We ran HSE12s on CaIn<sub>2</sub>Se<sub>4</sub> (I422) and found that its theoretical min. direct gap is 2.575 eV.
When beryllium telluride (P4<sub>2</sub>/mnm) (under 1 GPa) is calculated with RS-DDH, the theoretical min. direct gap is 2.999 eV. As measured, BeTe (F-43m) at ambient pressure has a smallest direct gap of 4.2 eV.
We ran TASK on Cs2SnCl2I2 (I4/mmm) (+0.8% biaxial strain in the (100) plane) and found that its theoretical min. direct gap is 2.515 eV. Experimentally, unstrained Cs2SnCl2I2 (I4/mmm) has an optical gap of 2.62 eV.
We ran DD-RSH-CAM on CsHF (C2/m) (under 1.5 GPa) and found that its theoretical min. direct gap is 10.75 eV.